With hybrid DFT (HSE06), we obtain for Sn₄CuNi (P4/mmm) (under +2.4% shear between [110] and [001]) a calculated energy gap of 0.00 eV.
With AM05, we obtain for Mo₃TiTa (I4mm) a volume per atom of 15.6 Å3/atom.
With PET-MAD-S 1.6 (machine-learned potential), we obtain for Zr2Se (P63/mmc) (+1.5% biaxial strain in the (11-20) plane) a strain energy E_s of 4.845 meV/atom and a mean in-plane stress σ_∥ (positive = tensile) of 2.362 GPa.
Calculations on Mo₂Nb (Cmcm) (under 6 GPa) with DFT (PBEsol) yield a lowest zone-centre optic mode frequency (negative when imaginary) of 149.1 cm^-1.
Calculations on InRuZr₂ (P4/mmm) with TPSS yield a volume per atom of 19.8 Å3/atom.
With AM05, we obtain for Zn₄Sr (I4/mmm) a density of electronic states g(E) within roughly 0.2 eV on either side of the Fermi level of 0.369 states/eV per atom.
Calculations on RuHf₂ (I4/mmm) (constrained to the Ti₂Ru lattice) with LDA (VWN) yield a density of electronic states g(E) within roughly 0.2 eV on either side of the Fermi level of 0.734 states/eV per atom and a ⟨v_F⟩ of 4.529 10⁵ m/s.
Calculations on Ca₂SSe (R3̄m) (biaxially strained by +1.5% in the (0001) plane, cell otherwise fixed) with r²SCANh yield a calculated energy gap of 3.28 eV.
Calculations on GaCo₂FeC (P4/mmm) with DFT (r2SCAN) yield a density of electronic states g(E) within roughly 0.4 eV on either side of the Fermi level of 0.584 states/eV per atom, a spin polarisation of the electronic states near the Fermi level of -34.55 %, a maximum phonon frequency at Γ (simulation cell) of 734.8 cm^-1 and a largest local magnetic moment (spin contribution) of 2.173 μ_B.
Calculations on ZnMgNaKP₂ (Pmm2) with WC (remark: doubtful: it includes the strain energy of another functional's geometry) yield a ΔH_mix relative to KNaMg₂P₂ (P4mm) and KNaZn₂P₂ (P4mm) of -4.674 meV/atom.
With MACE-MPA-0 (machine-learned potential), we obtain for tiemannite (HgSe) a volume per atom of 31.1 Å3/atom. When it is measured, the volume is 28.15 Å³/atom (diffraction).
Calculations on In₄BAs₂PSb₂ (Cm) with DFT (r2SCAN) yield a lattice parameter a of 14.04 Å, a b-axis length of 4.204 Å, a c-axis length of 10.34 Å, a D_calc of 5.540 g/cc, an average distance from each atom to its closest neighbor of 2.439 Å and a conventional unit cell angle β of 118.5 deg.